Calculated properties

With r2SCAN+rVV10, we obtain for a (0 2 3) slab of Ho₄AlS₂ (Cmcm) a surface energy of 1.22 J/m2.

With r²SCAN, we obtain for antiperovskite La₃InN a bulk modulus of 70 GPa.

With r²SCAN, we obtain for NdNiAl4 (Cmcm) a shear modulus of 65 GPa and a Young's modulus of 159 GPa.

With r²SCAN, we obtain for Sc₃P₂ (Pnma) (spin-paired calculation) a formation energy of -1.40 eV/atom.

With r²SCAN, we obtain for Co3N (P6322) a formation energy of 0.17 eV/atom.

With derived from the RPA on the volume (on r2SCAN's orbitals), we obtain for GaAsO₄·H₂O (P1̄) a density by the RPA of 4.408 g/cm³.

With r²SCAN, we obtain for Ti₃NbC (C2/m) a density of 5.53 g/cm³, an energy above competing phases of 98 meV/atom, a cohesive energy of 5.97 eV/atom and a states at Fermi level of 0.82 per eV per atom.

Calculations on Ni₇Si (Fm3̄m) with r²SCAN yield a shear modulus of 104 GPa and a Young's modulus of 271 GPa.

With r²SCAN, we obtain for B2 potassium bromide a formation energy of -1.94 eV/atom. In the lab, KBr (B1, Fm-3m) shows a formation enthalpy of -393.8 kJ/mol (298.15 K).

Calculations on MgGaO(PO₄) (C2/c) with r²SCAN yield a volume of 10.7 Å³/atom.

Calculations on MnCoSi₂ (P2₁) with PBEsol yield a bulk modulus of 232 GPa.

Calculations on a (1 0 1) slab of CaAgSb (Pnma) with r2SCAN+rVV10 yield a surface energy of 0.88 J/m2.

Calculations on Cs₅AgO₂Te (P4/mmm) with HSE06 yield a calculated band gap of 2.23 eV.

Calculations on ThNi₂In₂ (C2/m) with r²SCAN yield a bulk modulus of 105 GPa.

Calculations on Mg₃Al₂Se₆ (R3) with diffusion Monte Carlo on cohesion (with LDA's fixed nodes, against r2SCAN) yield a correction by diffusion Monte Carlo to the cohesive energy of 0.03 eV per atom.

With G0W0@HSE06, we obtain for NiGaO₃ (P1̄) a least direct gap within one spin by G0W0 from HSE06 of 2.54 eV, a splitting of the conduction edge between the spins by G0W0 from HSE06 of 0.00 eV, a band gap by G0W0 from HSE06 of 2.52 eV and a splitting of the valence edge between the spins by G0W0 from HSE06 of 0.00 eV.

Calculations on Ce₂PbH₂ (I4/mmm) with the RPA on the volume (on r2SCAN's orbitals) yield a volume by the RPA of 18.87 Å³ per atom.

With PBEsol+DMFT at 600 K with a fixed double counting, paramagnetic, we obtain for L10 CrPt a paramagnet's gap by DMFT of 0.0 eV, an instantaneous local moment by DMFT of 3.797 μB and a lasting local moment by DMFT of 3.56 μB.

With r²SCAN, we obtain for a (2 1 1) slab of OsSn (P2₁3) (remark: may be polar) a surface energy of 1.19 J/m2.

With r²SCAN, we obtain for Sc₂Ti₃Si₄ (Pnma) a density of 3.88 g/cm³, an energy above competing phases of 8 meV/atom, a cohesive energy of 5.39 eV/atom and a states at Fermi level of 0.75 per eV per atom.

With r2SCAN+U, we obtain for AgFe2Mo3O12 (P-1) a formation energy of -1.73 eV/atom.

Calculations on NH4Fe(SO4)2 (R3) with r2SCAN+U+rVV10 yield a volume of 9.8 Å³/atom.

With r²SCAN, we obtain for MoP2 (Cmc21) a mean voltage with Li down to 0.05 V of 0.79 V, a capacity for Li down to 0.05 V of 1018 mAh/g and a change of volume with Li down to 0.05 V of 200 %.

With r2SCAN with spin-orbit coupling, self-consistent, we obtain for gadolinium ditelluride (GdTe₂) (P4/nmm) a self-consistent anisotropy constant K in r2SCAN of 0.43 MJ/m³ and a self-consistent anisotropy energy per magnetic atom in r2SCAN of 0.241 meV.

With r²SCAN, we obtain for a (213̄0) slab of beta-thorium disilicide a work function of 3.89 eV.

With r²SCAN, we obtain for Fe2Rh5Ge (Pbam) a volume of 13.6 Å³/atom.

Calculations on Li₆Ti₂O₇ (C2/c) with r²SCAN yield a shear modulus of 84 GPa and a Young's modulus of 205 GPa.

Calculations on A15 Ti3Ir (Pm-3n) with r²SCAN yield a volume of 15.7 Å³/atom. When it is measured, the volume is 15.64 Å³/atom (diffraction).

Calculations on SrZrN2 (I41/amd) with HSE06 yield a calculated least direct gap of 0.76 eV.

With G0W0@r2SCAN, before the exciton, we obtain for MgAl₂GeN₄ (I4̄2m) a calculated band gap by G0W0, before the exciton of 5.41 eV.

With r²SCAN, we obtain for Nb₂PdSe₆ (C2/m) a net magnetic moment of 0.00 μB/atom.

Calculations on MgIn₈ (I4/mmm) with r²SCAN yield a formation energy of -0.03 eV/atom.